Computed values

CaLaZnSbO6 (Cm) | HISS+SOC | volume 12.3 Å³/atom
SrAuP (P-6m2) | PET-MAD-S 1.6 (machine-learned potential) | volume 23.2 Å³/atom
K3NaMoWO8 (P3m1), -0.5% strain applied along the [11-20] axis | r2SCAN meta-GGA | volume 17.0 Å³/atom
TaNb3Cr8 (P-4m2) | r2SCAN meta-GGA | volume 13.7 Å³/atom
CsAlTe2 (C2/c) | DFT-LDA | volume 37.8 Å³/atom
Li3N (Pm-3m) | HSE06 hybrid DFT | volume 14.2 Å³/atom; vs measured: Li3N (P6/mmm): volume = 11.36 Å³/atom (diffraction)
tetragonal GeO2 | AM05 | volume 9.7 Å³/atom; vs measured: volume = 9.20 Å³/atom (diffraction)
K2SnHfTe4 (P2/m) | mBEEF | volume 34.7 Å³/atom